First-principles data

WC predicts that In3Al2GaN6 (space group C2/m, monoclinic) has a calculated minimum direct band gap of 1.216 eV.
DFT (PBEsol) predicts that SrYZn2Si2 (space group P-3m1, trigonal) has a resistivity ρ at 300 K of 44.0 μΩ-cm.
SevenNet-0+D3(BJ) (machine-learned potential) gives ordered CdSe0.5Te0.5 (space group I-42d, tetragonal) (at p = 1.5 GPa) (remark: without LO-TO splitting) a top zone-centre optical mode of 189 cm⁻¹.
DFT (r2SCAN) predicts that HfGeO4 (space group I41/a) (remark: doubtful: it includes the strain energy of another functional's geometry) has a formation energy of -2.90 eV per atom.
rVV10 predicts that WMoSe2S2 (space group P1, triclinic) has a B0 of 54 GPa.
DFT (PBEsol) gives LaAlGa2 (space group P-3m1) (remark: doubtful: the cell is unstable against strain in DFT) an elastic stiffness coefficient c11 of 123.0 GPa, an elastic stiffness coefficient c12 of 39.86 GPa, an elastic stiffness coefficient c13 of 52.21 GPa, an elastic stiffness coefficient c33 of 97.25 GPa and an elastic stiffness coefficient c44 of -133.5 GPa.
DFT-LDA predicts that AgCuAl2Te4 (space group I-42m, tetragonal) has a formation energy of -0.29 eV per atom.
DFT (PBEsol) gives La2CuZnN (space group P4/mmm, tetragonal) a formation energy of -0.53 eV per atom.
hybrid DFT (HSE06) predicts that Mg2NCl (space group R-3m, rhombohedral) has a calculated minimum direct band gap of 3.614 eV.
DFT (PBEsol) gives ordered TiGa0.5Al1.5 (space group R-3m, rhombohedral) a B0 of 119 GPa.
DFT (r2SCAN) gives PdMn8 (space group I4/mmm) a D_calc of 9.172 g/cc, a ⟨dNN⟩ of 2.370 Å, a cell parameter a of 7.504 Å, a unit-cell parameter c of 3.510 Å and an average distance from the Mn site to its 12 nearest neighbors of 2.487 Å.
hybrid DFT (HSE06) predicts that Y6MoO12 (space group R-3, rhombohedral) ([11-20], [1-100] shear strain component = +3%) has a calculated minimum direct band gap of 3.704 eV.
HISS+SOC gives Sr4HfPbO8 (space group P2/m) (+6.75% shear strain between [001] and [010]) a calculated Eg of 4.27 eV.
DFT (r2SCAN) predicts that NaLuPo2 (space group R-3m) has a cell parameter a of 4.454 Å, a unit-cell parameter c of 23.09 Å, a D_calc of 7.733 g/cc, a ⟨dNN⟩ of 3.170 Å, a distance from lutetium to the closest atom in its first coordination shell of 3.125 Å and a maximum first-shell bond length around lutetium of 3.125 Å.
WC gives TiCo5S6 (space group P-31m) (remark: doubtful: it includes the strain energy of another functional's geometry) an alloy formation enthalpy from the P63/mmc parent compounds TiS and CoS of 24.50 meV/atom.
SCAN+rVV10 gives 3R-WS2 (space group R3m, rhombohedral) ([1-100] axis strained uniaxially by -1.2%) a calculated Eg of 1.21 eV. Measurements on unstrained WS2 (3R, R3m) find an optical gap of 2.07 eV.
rVV10 predicts that GeBi4Te7 (space group P-3m1) (-2.4% uniaxial strain along [11-20]) (remark: without LO-TO splitting) has a top zone-centre optical mode of 141 cm⁻¹.
optPBE-vdW gives Mg2InHf3Ir6 (space group Immm) an average volume per atom of 16.8 A^3/atom.
r2SCAN+rVV10 predicts that Ti6Sn2O (space group P-3m1, trigonal) has a calculated Eg of 0.00 eV.
r2SCAN+SOC predicts that ordered W0.4Mo0.6 (space group R-3m, rhombohedral) has a DOS within ~0.2 eV of EF of 0.477 states/eV per atom.
DFT (r2SCAN) gives wurtzite ZnO (space group P63mc, hexagonal) (under biaxial strain of -0.75% in the (10-10) plane) (remark: without LO-TO splitting) a top zone-centre optical mode of 547 cm⁻¹. As measured, ZnO (P63mc) has a highest zone-centre phonon of 552 cm⁻¹ (the silent B1 mode, at 10 K, by inelastic neutron scattering, on a single crystal).
DFT (r2SCAN) predicts that Y2Ni2Ga (space group Immm, orthorhombic) (+1.5% equibiaxial strain in (001), other strain components zero) has a ⟨dNN⟩ of 2.656 Å, a distance from nickel to the closest atom in its first coordination shell of 2.500 Å and a maximum first-shell bond length around nickel of 2.974 Å.
GW (G₀W₀@HSE06) predicts that KTlS3 (space group Cmc21) (+1.12% shear strain between [001] and [010]) has a calculated Eg of 2.26 eV.
DFT (r2SCAN) predicts that rock-salt SrO (space group Fm-3m, cubic) ([110] axis strained uniaxially by +1%) has a D_calc of 4.957 g/cc, a ⟨dNN⟩ of 2.580 Å, a distance from strontium to the closest atom in its first coordination shell of 2.580 Å, a maximum first-shell bond length around strontium of 2.594 Å and a strain averaged over the two transverse directions of -0.242 %. Measurements on unstrained SrO (cubic, Fm-3m) find a density of 5.1 g/cm³ (298 K).